Simulation summary

When aluminium tantalate (space group C2/m, No. 12) is calculated with DFT-PBE, the lattice parameter a is 12.28 Å, the b is 3.819 Å, the unit-cell parameter c is 6.518 Å, the calculated density is 6.199 g/cc, the mean nearest-neighbor separation is 1.884 Å and the β (conventional cell) is 107.7 °. As measured, AlTaO4 (C2/m) has a = 12.135, b = 3.776, c = 6.449 Å (database entry for the structure in Z. Anorg. Allg. Chem. 596, on the paper's own axes). As measured, AlTaO4 (alumotantite, Pbcn) has a density of 7.47 g/cm³. When a nanosheet of MoSTe (space group P-3m1, No. 164) (2 layers thick) is calculated with PBE+D3(BJ), the VBM depth below vacuum is 5.9 eV. When InAlO3 (space group R32, No. 155) is calculated with mBJ, the theoretical energy band gap is 4.1 eV. We ran r²SCAN+D3(BJ) on the (11-20) surface of CdHgSTe (space group P3m1) (6.6 Å film) (remark: doubtful: it includes the strain energy of another functional's geometry) and found that its surface energy per unit area is 0.3 J/m2. When the V(Zn)^{×} defect in ordered Cd0.5Zn0.5O (space group Cm, No. 8) (biaxial ε∥ = +3%, (10-10) plane in the ordered lattice's basis, cell size 36 atoms, μi at pure-element values) is calculated with DFT-PBE, the ΔEf is 5.1 eV. We ran DFT-PBEsol on AgAl3 (space group P-6m2, No. 187) and found that its V/N is 16 Å³ per atom. When ordered Mg0.5Zn0.5Se (space group P4/mmm, No. 123) is calculated with DFT (r2SCAN), the highest Gamma-point phonon wavenumber of the calculated cell is 235.9 cm^-1 and the ΔH_mix relative to MgSe (Fm-3m) and ZnSe (Fm-3m) is 13.68 meV/atom. We ran DFT-PBEsol on a (11-20) slab of WTiC2 (film thickness ~8 Å, {110}-oriented with respect to the parent cubic axes) and found that its WF is 4.2 eV. When a neutral Al-on-Ga antisite (site 6 of 7) in Ga7AlP8 (space group P3m1) (48-atom cell, from the pure elements) is calculated with DFT-PBEsol, the ΔEf is -0.3 eV. We ran DFT-PBE on Zn5S2SeTe2 (space group Imm2) and found that its V/N is 24 Å³ per atom. When the CdHgZnS3(11-20) surface (space group P3m1, No. 156) (film thickness 6.0 Å) is calculated with HSE06@PBE, the theoretical minimum direct band gap is 2.554 eV. When the Ti(Mo)^{×} defect in WMo2TiSe8 (space group P-6m2, No. 187) (36-atom supercell, elemental reference states) is calculated with MACE-MPA-0 (machine-learned potential) (remark: doubtful: it includes the strain energy of another functional's geometry), the ΔEf is -0.9 eV. We ran DFT (r2SCAN) on hexagonal lanthanum oxysulphide and found that its lattice parameter a is 4.054 Å, its unit-cell parameter c is 6.955 Å, its calculated density is 5.734 g/cc, its mean nearest-neighbor separation is 2.541 Å and its closest atom–atom distance is 2.415 Å. Experiment gives it a = 4.052, c = 6.941 Å (Ce2O2S type) and a density of 5.81 g/cm³ (hexagonal). When the Li(i)^{×} defect in beta-trisilicon tetranitride (42-atom simulation cell, Si-rich chemical potentials) is calculated with PBE+D3 (remark: doubtful: it includes the strain energy of another functional's geometry), the ΔEf is 2.0 eV. We ran DFT-PBEsol on the Ge(Al) defect in RbKAl2F8 (space group Cmmm, No. 65) (substitution level 1/4) and found that its lattice parameter a is 7.340 Å, its b is 7.343 Å, its unit-cell parameter c is 6.284 Å, its mean distance between the dopant and its 6 nearest neighbours is 1.969 Å and its ΔV_atom/V_atom is 4.705 %. We ran HSE06@PBE on a nanosheet of InGa2Al3Te6 (remark: doubtful) and found that its CBM depth below vacuum is 3.1 eV. When the Pb(Al) defect in 2H-aluminium phosphide (substitution level 1/18) is calculated with hybrid DFT (HSE06) (remark: doubtful), the net μ_spin per cell is 1 μ_B. When the V(W)^{×} defect in tungsten monophosphide (space group P-6m2, No. 187) (36-atom simulation cell, W-rich chemical potentials) is calculated with DFT (LDA) (remark: doubtful: it includes the strain energy of another functional's geometry), the ΔEf is 1.5 eV. We ran DFT-PBE on the tetragonal silver monoxide(001) surface (film thickness 4.6 Å) (remark: doubtful: it includes the strain energy of another functional's geometry) and found that its surface energy per unit area is 0.9 J/m2. When the V(Se)^{×} defect (site 3 of 3) in HfZrSe3Te (space group P3m1, No. 156) (24-atom supercell, elemental reference states) is calculated with rev-vdW-DF2, the ΔEf is 3.7 eV. When the calcium dichloride(110) surface (space group Fm-3m, No. 225) (film thickness 4.7 Å) is calculated with HSEsol, the VBM depth below vacuum is 7.6 eV. We ran DFT (r2SCAN) on the (010) surface of PdAuSn8 (space group C222) (17.7 Å film) and found that its WF is 4.1 eV. We ran DFT (r2SCAN) on the NaCrSe2(11-20) surface (space group R-3m, No. 166) (film thickness 5.5 Å) and found that its maximum site-projected spin moment is 3.441 μ_B. When a sheet of GaSe is calculated with DFT-PBE, the lattice parameter a is 3.822 Å, the b is 6.612 Å, the mean nearest-neighbor separation is 2.488 Å, the geometric thickness (center to center of the outermost atoms) is 4.837 Å and the average bond length from Se to its 3 closest atoms is 2.501 Å. We ran HSE06@PBE on the Zn(i)^{×} defect in Zn3AlGaO6 (space group R3m, No. 160) (33-atom simulation cell) and found that its theoretical width of the largest electronic gap close to EF is 2.156 eV and its theoretical energy gap between occupied and unoccupied states is 2.156 eV. We ran DFT-PBE on the MgSnCTe(11-20) surface (space group R3m, No. 160) (film thickness 5.8 Å) and found that its VBM depth below vacuum is 4.5 eV. When a nanosheet of Sn2GeS2Se4 is calculated with hybrid DFT (HSE06) (remark: doubtful), the VBM depth below vacuum is 6.2 eV. We ran DFT-PBE on the palladium ditelluride(10-10) surface (space group P-3m1, No. 164) (film thickness 10.6 Å) and found that its mean nearest-neighbor separation is 2.680 Å, its extent of the slab's atomic coordinates along the surface normal is 9.288 Å and its closest atom–atom distance is 2.677 Å. When cubic cadmium(II) fluoride is calculated with DFT-PBE, the lattice parameter a is 5.491 Å. When it is measured, a = 5.389 Å (fluorite). When the LiCoAs(001) surface (space group P4/nmm, No. 129) (film thickness 18.2 Å) is calculated with DFT (r2SCAN), the WF is 2.9 eV. We ran DFT-PBEsol on orthorhombic calcium titanium oxide and found that its ΔEf is -3.3 eV/atom. When it is measured, the formation enthalpy is -1658.5 kJ/mol, or -3.4379 eV/atom (298 K). We ran DFT-PBEsol on Hg substituting for Li (site 1 of 2) in Li2H2SeO5 (space group P21) (12.5% Hg) and found that its mean distance between the dopant and its 4 nearest neighbours is 2.581 Å and its ΔV_atom/V_atom is 2.219 %.